As measured, bulk AlAs (F-43m) has a band gap of 2.2 eV (298 K).
Q: What does LAK give for cubic AlAs(110) surface (16.2 Å slab)?
A: The calculated energy band gap is 1.61 eV.

Task: estimate the HSE06 result for a 2D form of ZrSnS2Se2 (Pm) (number of layers: 3) (remark: doubtful: so small a gap may close between the k-points).
Answer: calculated energy band gap 0.02 eV

Measurements on CdTe (F-43m) find a band gap of 1.5 eV (zinc blende).
Q: What does HSE06@PBE give for zinc blende CdTe (F-43m)?
A: The calculated energy band gap is 1.46 eV.

Q: What does MS2 give for HfSnS4(110) surface (Imma) (10.4 Å slab)?
A: The calculated energy band gap is 1.43 eV.

Q: What does PBEsol give for a (0001) slab of Co (approximately 14 Å thick, with Ni on the outermost Co sites)?
A: The calculated energy band gap is 0.00 eV.

Task: estimate the PBE+D4 result for GaBNP(11-20) surface (R3m) (8.0 Å slab).
Answer: calculated energy band gap 0.86 eV

Q: What does PBE give for the (100) surface of Fe2Co (Fmmm) (4.3 Å film)?
A: The calculated energy band gap is 0.00 eV.

As measured, bulk GeO2 (hexagonal, quartz type, P3121) has a band gap of 6.6 eV.
Q: What does PBE0@PBE give for α-quartz GeO2(0001) surface (9.5 Å slab)?
A: The calculated energy band gap is 5.94 eV.

Q: What does HSEsol give for CdHgSeTe(11-20) surface (P3m1) (11.4 Å slab)?
A: The calculated energy band gap is 1.45 eV.

Measurements on InP (F-43m) find a band gap of 1.35 eV (cubic (-43m)).
Q: What does PBE0@PBE give for zinc blende InP?
A: The calculated energy band gap is 1.98 eV.

Q: What does PBE+D3 give for the (100) surface of Cd2ZnSSe2 (I-4m2) (10.5 Å film)?
A: The calculated energy band gap is 1.41 eV.

Task: estimate the PBE result for In2GaAlAs4(010) surface (Cm) (10.5 Å slab).
Answer: calculated energy band gap 0.86 eV

Q: What does PBE0@PBE give for the (001) surface of SrI2 (Pnma) (8.5 Å film)?
A: The calculated energy band gap is 4.05 eV.

Q: What does revPBE+D3(BJ) give for In2AlGaO6 (R3)?
A: The calculated energy band gap is 2.04 eV.

Measurements on Bi2Se3 (R-3m) find a band gap of 0.3 eV (quintuple-layer structure, ARPES).
Task: estimate the PBE result for rhombohedral Bi2Se3 (R-3m).
Answer: calculated energy band gap 0.16 eV

Q: What does rev-vdW-DF2 give for Li2LuIn(110) surface (Fm-3m) (9.6 Å slab)?
A: The calculated energy band gap is 0.00 eV.

Q: What does r²SCAN give for a sheet of Al2SeS?
A: The calculated energy band gap is 2.07 eV.

Q: What does LDA give for Zr2TaC3(10-10) surface (P-3m1) (8.4 Å slab)?
A: The calculated energy band gap is 0.00 eV.

Task: estimate the LDA result for PtNiGe2(100) surface (Pmn2_1) (5.3 Å slab).
Answer: calculated energy band gap 0.00 eV

Experimentally, bulk Sb2Se1.5Te1.5 (alloy) has an optical gap of 0.09 eV (optical properties).
Task: estimate the LDA result for a 2D form of Sb4Se3Te3 (C2/m) (number of layers: 2).
Answer: calculated energy band gap 0.25 eV

Q: What does PBE give for a (110) film of MnSb4 (about 8 Å thick, with Bi for the outermost Sb)?
A: The calculated energy band gap is 0.00 eV.

As measured, Ti2CS (P63/mmc) has a band gap of 0 eV (MAX phase, a metal, no gap).
Q: What does LDA give for H-phase Ti2CS?
A: The calculated energy band gap is 0.00 eV.

Q: What does LDA give for Bi2Sb2Se3STe2 (Pm)?
A: The calculated energy band gap is 0.28 eV.

In the lab, bulk AlP (F-43m) shows a band gap of 2.43 eV.
Task: estimate the HSE06 result for 2H-AlP(10-10) surface (13.4 Å slab).
Answer: calculated energy band gap 2.48 eV

Experiment gives bulk IrTe2 (C2/m) a band gap of 0 eV (a metal, no gap).
Task: estimate the PBE result for IrTe2(100) surface (C2/m) (10.0 Å slab).
Answer: calculated energy band gap 0.00 eV

Q: What does r²SCAN give for CuZnSTe (R3m)?
A: The calculated energy band gap is 0.00 eV.

Q: What does PBE give for LaYSc2O6 (I-42m)?
A: The calculated energy band gap is 3.22 eV.

Task: estimate the HSE06@PBE result for Sb2S2Te (Cm).
Answer: calculated energy band gap 0.74 eV

Q: What does HSE03 give for YScGaAlN4 (P2/m)?
A: The calculated energy band gap is 1.56 eV.

Task: estimate the LDA (VWN) result for FeTeS (Pmn2_1).
Answer: calculated energy band gap 0.24 eV

Task: estimate the PBEsol result for the (100) surface of Al5PAs4 (I-4m2) (4.0 Å film).
Answer: calculated energy band gap 1.88 eV

Measurements on BN (P-6m2) find an optical gap of 6.1 eV (film, 1 layer, 10 K, deep-UV reflectance and photoluminescence).
Q: What does r²SCAN give for a 2D form of BN (P-6m2) (number of layers: 2)?
A: The calculated energy band gap is 5.04 eV.